DFT results

14H-CdI2 (P3m1, trigonal) by HSE06@PBE => theoretical smallest direct gap 3.261 eV; vs measured: CdI2 (P63mc): smallest direct gap 3.8 eV (at an unstated temperature, by optical reflectivity, on a single crystal)
TiHfO4 (I-4m2, tetragonal), (100) surface plane, thickness t = 7.7 Å by HSEsol => theoretical smallest direct gap 5.028 eV